Calculated properties

According to PET-OMAD-S (machine-learned potential), the point defect Sb_W in WNbO₄ [P-6m2, no. 187] (1-in-4 doping, with +1.5% equibiaxial strain parallel to (0001)) (remark: doubtful: it includes the strain energy of another functional's geometry) has a ΔE_sub of 5.13 eV.
According to hybrid DFT (HSE06), an atomically thin sheet of 2H-WSSe (2-layer) has a theoretical band gap E_g of 1.53 eV. In the lab, WSSe (P3m1) shows an optical gap of 1.84 eV (film, 1 layer, photoluminescence band centre).
According to rev-vdW-DF2, PbNi3SnS2 [R-3m] (remark: doubtful) has a density of states N(E) averaged over approximately E_F ± 0.4 eV of 0.484 states/eV per atom.
According to MACE-MPA-0 (machine-learned potential), the point defect N_S in orthorhombic germanium(II) sulfide [Pnma, no. 62] (site fraction 1/16) (remark: doubtful: it includes the strain energy of another functional's geometry) has a ΔE_sub of 1.59 eV.
According to r2SCAN+D3(BJ), In₃PAs₂ [Pmm2, no. 25] has a cell volume per atom of 27.2 Å^3/atom.
According to DFT (LDA), a sheet of SnCuO2 [P4mm] (2 layers) (remark: doubtful) has an energy of cleavage of 0.47 J m-2.
According to PW91, the Pd₂CoFe (110) surface [Pmmm, no. 47] (d_slab = 6.6 Å) has a workfunction of 4.72 eV.
At the DFT (PBE) level, the ordered In₀.₅Ga₀.₂₅Al₀.₂₅N (11-20) surface [P3m1, no. 156] (d_slab = 6.7 Å) shows an electron affinity χ of 4.46 eV.
At the optB88-vdW level, a sheet of PtPdTe2Se2 [Pm] (1 layer) shows a formation enthalpy of -0.13 eV/atom.
At the MACE-MPA-0 (machine-learned potential) level, the point defect Vac_O⁰ in Ba₂OTe [C2/m, no. 12] (biaxially strained by +0.75% in the (11-20) plane (ordered-cell indices), supercell of 36 atoms, chemical potentials of the pure elements) shows a formation enthalpy of 4.67 eV.
At the PBE+D3(BJ) level, an atomically thin sheet of 1T-hafnium(IV) selenide [P-3m1, no. 164] (1 ML) shows a formation enthalpy of -1.23 eV/atom.
According to DFT (PBE), the point defect Vac_Ta⁰ in ReTa [Cmmm, no. 65] (supercell size: 32 atoms, chemical potential limit: Re-rich) (remark: doubtful: it includes the strain energy of another functional's geometry) has a formation enthalpy of 2.48 eV.
At the DFT (LDA) level, an atomically thin sheet of ordered WSe₁.₅S₀.₅ [Cm, no. 8] (1 ML) shows a theoretical band gap E_g of 1.64 eV.
According to RPBE, the Fe₂BaPAs (100) surface [I4mm, no. 107] (d_slab = 7.8 Å) (remark: doubtful: it includes the strain energy of another functional's geometry) has a surface energy of 1.28 J m-2.
According to DFT (PBEsol), the point defect P_N in Ti₂CN [R-3m, no. 166] (P doping level: 25%) has an a of 3.076 Å, a length of lattice vector c of 15.09 Å, a ⟨d⟩ from the doped site to its 6 NNs of 2.285 Å and a change in average atomic volume of 7.294 %.
According to MACE-MPA-0 (machine-learned potential), the point defect S_Li⁰ (site 2 of 4) in ordered Na₀.₅Li₀.₅S [P3m1, no. 156] (48-site supercell, all Δμ = 0 relative to the elemental phases) has a formation enthalpy of 3.18 eV.
According to DFT (PBE), NiPtSi [F-43m, no. 216] has a cell volume per atom of 14.3 Å^3/atom.
At the DFT (PBEsol) level, the point defect Ba_Cs (site 2 of 2) in Cs₂Te₅ [Cmcm, no. 63] (Ba doping level: 25%) shows a theoretical highest occupied to lowest unoccupied eigenvalue gap of 0.000 eV.
At the DFT (PBE) level, an atomically thin sheet of ordered Sn₀.₅Ge₀.₅STe₀.₇₅Se₀.₂₅ (remark: doubtful) shows a workfunction of 5.28 eV.
At the DFT (r2SCAN) level, the point defect Pt_Co (site 2 of 2) in Co₆MoNb [P-6m2, no. 187] (site fraction 1/18) shows an a of 5.123 Å, a length of lattice vector c of 4.157 Å and a ⟨d⟩ from the doped site to its 12 NNs of 2.601 Å.
According to DFT (PBEsol), the CuAl (10-10) surface [R-3m, no. 166] (d_slab = 4.8 Å) has a workfunction of 4.35 eV.
According to MACE-MPA-0 (machine-learned potential), Al₃Cu₄AgPt₂ [Cm, no. 8] has a formation enthalpy of -0.35 eV/atom.
At the revPBE+D3(BJ) level, GaTeCl [Pnnm] shows a theoretical largest energy gap near the Fermi level of 2.339 eV and a theoretical highest occupied to lowest unoccupied eigenvalue gap of 2.339 eV.
At the DFT (PBE) level, a (100) slab of IrO₂ (iridium(IV) oxide) [P4₂/mnm, no. 136] (d_slab = 11.2 Å) shows a workfunction of 5.96 eV.